Simulation summary

[r2SCAN] Li3Mg2Pd3Ge3 (P3m1): computed band gap = 0.00 eV
[HSE06] Cs2O (P-31m): computed band gap = 1.48 eV; vs lab value: Cs2O (R-3m): band gap 2.0 eV (approximate)
[r2SCAN+rVV10] Ba2TlNaTe4 (I-42m): computed band gap = 1.01 eV
[r2SCAN] LaLuSc2O6 (Pmc21): computed band gap = 4.80 eV
[DD-r2SCANH with spin-orbit coupling] CsSi4Se10H3 (P1): computed band gap = 4.33 eV
[HSE06] Hf2GeN2I4 (Pm): computed band gap = 2.02 eV
[HSE06] AgK2Sb (P63/mmc): computed band gap = 0.46 eV
[HSE06] SnCaN2 (P63/mmc): computed band gap = 2.67 eV; vs lab value: SnCaN2 (R-3m): band gap 2.3 eV (UV-vis diffuse reflectance)
[HSE06] Ti2Pr2O5S2 (I4/mmm) (remark: 4f levels left out): computed band gap = 2.05 eV
[HSE06] MgS3 (Fdd2): computed band gap = 2.06 eV
[HSE06] tetragonal TlSe (I4/mcm): computed band gap = 0.72 eV; vs lab value: band gap 0.74 eV
[HSE06] HoOI (P4/nmm) (remark: 4f levels left out): computed band gap = 4.41 eV